Within HSE06, cadmium silicon arsenide (space group P-4m2, #115) is found to have a calculated direct band gap of 0.31 eV. Experimentally, CdSiAs2 (I-42d) has a band gap of 1.55 eV.
GeSi3 (space group R-3m, #166) was studied in r²SCAN, where its ε_∞ (r2SCAN) equals 12.36.
Within Boltzmann equation in r²SCAN, with Hf's mass set to 45, HfSc2O5 (space group Cmcm, #63) (temperature: 300, mass of: Hf, mass: 45.0) is found to have a Tr(κ_ph)/3 at T = 300 K from the phonon Boltzmann equation at the r2SCAN level, with one atomic species assigned a different mass of 15.23 W/(m·K), a r2SCAN Boltzmann-transport lattice thermal conductivity κ_l along the best-conducting direction at 300 K after mass substitution on one element of 17.20 W/(m·K), a lowest directional κ_L at 300 K (r2SCAN, phonon BTE, mass of one element altered) of 13.10 W/(m·K), a lattice thermal conductivity anisotropy κ_max/κ_min at 300 K with one element's mass changed (BTE, r2SCAN) of 1.31, a direction-averaged κ_L at 300 K without isotope scattering (r2SCAN phonon BTE, modified atomic mass for one element) of 15.24 W/(m·K) and a mean fractional linewidth ⟨Γ/ω⟩ at T = 300 K from the phonon BTE (r2SCAN, one element assigned a different mass) of 1.40 %.
Within HSE06, TiZr3O8 (space group I-42m, #121) is found to have an electronic contribution to the dielectric constant of 4.79, a frequency of the lowest-lying optic mode at the zone centre of 102 cm⁻¹ and a frequency of the highest optical mode at the Γ point (LO–TO splitting included) of 820 cm⁻¹.
The (001) surface of SrSnTe2 (space group C2/m) was studied in r²SCAN, where its surface energy σ equals 0.28 J/m².
Within r²SCAN+D4, NbSI2 (space group P1, #1) is found to have a modulus of rigidity (G) of 15 GPa and a Young's modulus E of 36 GPa.
Within r²SCAN, the (01-12) surface of LaAuO2 (space group R-3m) is found to have a valence band maximum below the vacuum level of 4.84 eV.
Within r²SCAN, Zn4Li2O5 (space group I-4, #82) is found to have a magnetic moment of 0.00 μ_B/atom.
In2ZnGeN4 (space group Pmn21, #31) (temperature: 300, grain: 20) was studied in Boltzmann equation in PET-MAD, on a structure that the potential relaxed and DFT didn't, where its average κ_L at 300 K (MLIP, BTE) equals 35.60 W/(m·K), its κ_ph at 300 K along the most thermally conductive direction, from the BTE using a machine learning potential (MLP) equals 37.42 W/(m·K), its lattice contribution to the thermal conductivity at 300 K, minimized over direction (Boltzmann equation, ML interatomic potential) equals 33.73 W/(m·K), its ratio of largest to smallest principal lattice thermal conductivity at 300 K from the phonon Boltzmann equation with a machine-learnt potential equals 1.11, its average lattice thermal conductivity without isotope scattering at 300 K from the Boltzmann transport equation with a machine-learned interatomic potential equals 36.71 W/(m·K) and its mean frequency-normalised phonon linewidth at 300 K from MLIP-based Boltzmann transport equals 0.70 %.
Within r²SCAN+rVV10 with the gap of HSE06, with independent particles, tolovkite (IrSbS) is found to have an optical constant k of the film at 248 nm of 2.30 and a film n at 248 nm of 3.17.
ThYB5 (space group Pc, #7) was studied in r²SCAN, where its magnetic moment equals 0.00 μ_B/atom.
Within Boltzmann equation in r²SCAN, rhombohedral copper scandium oxide (temperature: 300) is found to have an average lattice thermal conductivity at 300 K from the Boltzmann transport equation with r2SCAN of 22.29 W/(m·K), a worst-direction phonon thermal conductivity k_ph at 300 K (Boltzmann transport, r2SCAN) of 18.89 W/(m·K), a κ_L,max/κ_L,min at 300 K (r2SCAN, BTE) of 1.54, a mean relative phonon linewidth at 300 K (BTE, r2SCAN) of 1.62 % and an off-diagonal fraction κ_OD/κ_L at 300 K (BTE, r2SCAN) of 0.68 %.
The (101) surface plane of PdLaSi3 (space group I4mm, #107) was studied in r²SCAN, where its surface energy σ equals 1.23 J/m².
B3 beryllium sulphide (temperature: 300) was studied in HSE06, where its HSE06 BTE lattice thermal conductivity κ_L in the best-conducting direction at 300 K equals 168.82 W/(m·K), its isotopically pure mean κ_L at 300 K (HSE06, BTE) equals 183.71 W/(m·K), its four-phonon scattering fraction for heat-carrying phonons at 300 K (BTE, HSE06) equals 5.4 %, its HSE06 BTE mean free path Λ_50 at 50% thermal conductivity accumulation at 300 K equals 213.9 nm, its BTE-calculated a-axis lattice thermal conductivity κ_L at T = 300 K at the HSE06 level equals 168.82 W/(m·K) and its lattice thermal conductivity κ_b at 300 K from HSE06 BTE calculations equals 168.82 W/(m·K).
La3GaO6 (space group Cmc21) was studied in Boltzmann equation in r²SCAN, where its off-diagonal fraction κ_OD/κ_L at 300 K (BTE, r2SCAN) equals 11.48 %, its κ_L,max/κ_L,min at 300 K (r2SCAN, BTE) equals 1.65, its worst-direction phonon thermal conductivity k_ph at 300 K (Boltzmann transport, r2SCAN) equals 2.54 W/(m·K), its mean relative phonon linewidth at 300 K (BTE, r2SCAN) equals 2.58 % and its isotropic average of the lattice thermal conductivity at 300 K at the r2SCAN level equals 3.23 W/(m·K).
ZnHgMg2Sb4 (space group P21, #4) (temperature: 300) was studied in r²SCAN, where its largest eigenvalue of κ_lat (r2SCAN, phonon BTE, T = 300 K) equals 0.69 W/(m·K), its mean κ_lat at 300 K with no phonon–isotope scattering (r2SCAN phonon BTE) equals 0.64 W/(m·K), its proportion of heat-carrying phonon scattering due to four-phonon interactions in an r2SCAN BTE calculation at 300 K equals 16.2 %, its r2SCAN BTE mean free path Λ_50 at 50% thermal conductivity accumulation at 300 K equals 54.4 nm, its lattice thermal conductivity κ_a at 300 K from r2SCAN BTE calculations equals 0.66 W/(m·K) and its κ_L along b at 300 K (r2SCAN, phonon BTE) equals 0.63 W/(m·K).
Within r²SCAN, Mo2MgN3 (space group P63/mmc, #194) is found to have a formation energy of -0.82 eV atom⁻¹.
Cs4Pd (space group Cmcm) was studied in r²SCAN+rVV10, where its spin polarization of the current (negative for minority spin) equals -2 %, its root-mean-square band velocity at E_F equals 4.05 10⁵ m/s, its lowest Drude plasma frequency in any crystal direction equals 0.75 eV, its bulk resistivity times mean free path, ρ_0λ equals 60.6 10⁻¹⁶ Ω m², its best-axis resistivity scaling figure of merit ρ_0 × λ equals 34.2 10⁻¹⁶ Ω m² and its ρ × λ (worst-case axis) equals 314.6 10⁻¹⁶ Ω m².
The (001) surface plane of Sn3Mn8Ca4Na4Sb5 (space group P4mm, #99) was studied in r²SCAN, where its surface energy σ equals 0.23 J/m².
The (10-12) surface plane of CsSbS2O8 (space group P-3, #147) was studied in r²SCAN+rVV10, where its surface energy σ equals 0.29 J/m².
Within r²SCAN, PbCs2Ge (space group P-42c, #112) is found to have a largest eigenvalue of κ_lat (r2SCAN, phonon BTE, T = 300 K) of 0.20 W/(m·K).
Bi2SnZnCs4Te2 (space group C2, #5) was studied in r²SCAN, where its largest eigenvalue of κ_lat (r2SCAN, phonon BTE, T = 300 K) equals 0.47 W/(m·K).
NbErSr2O6 (space group C2/m, #12) (nonmagnetic calculation) was studied in r²SCAN+rVV10, where its formation energy equals -3.48 eV atom⁻¹.
vanadium monoxide (space group C2/m, #12) (double counting: following, bands: r2scan, kelvin: 600, wavelength: 633) was studied in r²SCAN+DMFT at 600 K with no U on the anions, where its DMFT reflectance at 633 nm equals 23 %, its absorption coefficient at a wavelength of 633 nm from dynamical mean-field theory equals 8.7 per μm, its DMFT absorption onset (α = 5 μm⁻¹) in the insulating state equals 1.5 eV and its DMFT solar absorptance of a 200 nm film equals 63 %.
In2Zn15P12 (space group C2/c, #15) was studied in r²SCAN, where its magnetic moment equals 0.00 μ_B/atom.
Within PBEsol, Ni2Sc3Si7 (space group Cmmm, #65) is found to have a cell volume per atom of 14.7 Å³/atom.
delafossite CuYO2 (space group R-3m, #166) was studied in r²SCAN, where its formation energy equals -2.59 eV atom⁻¹.
Within AMSET without the carriers' screening of phonons (r²SCAN's bands fitted to HSE06's, with spin-orbit coupling), In4Se5 (space group C2, #5) (temperature: 600, bands: hse06, carriers: electrons, doping: 19) is found to have a Seebeck coefficient calculated with AMSET at 600 K and an electron concentration of 10¹⁹ cm⁻³ of -394 μV/K, a maximum n-type power factor at 600 K (AMSET) of 8.2 μW/(cm K²), an n-type PF_max at 600 K (AMSET, best axis) of 13.0 μW/(cm K²), an n-type power factor anisotropy at 600 K (AMSET, best-axis peak over worst-axis value at the same doping) of 30.1 and a peak n-type ZT at 600 K with an assumed lattice thermal conductivity of 0.36.
Within r²SCAN, Gd3O3N (space group R3m, #160) (temperature: 300) is found to have a proportion of heat-carrying phonon scattering due to four-phonon interactions in an r2SCAN BTE calculation at 300 K of 11.5 % and a r2SCAN BTE mean free path Λ_50 at 50% thermal conductivity accumulation at 300 K of 18.1 nm.
Within G0W0@r²SCAN, HZO (space group P-4m2, #115) is found to have a p-type Fermi surface complexity factor N_v*K* from G0W0 of 9.4, a m_h* (G0W0, lightest direction) of 1.08 m_0, a G₀W₀ quasiparticle hole mass in the direction of largest mass of 2.81 m_0, an assured N_v*K* for holes from single-shot GW of 2.4 and an assured G0W0 hole DOS effective mass of 2.66 m_0.
Sn3CsSb3 (space group Pnma, #62) was studied in HSE06, where its calculated direct band gap equals 1.02 eV, its density equals 5.30 g cm⁻³ and its formation energy with respect to competing phases equals -46 meV atom⁻¹.
Within r²SCAN, W5B4C3 (space group P-6m2) is found to have a cell volume per atom of 10.0 Å³/atom.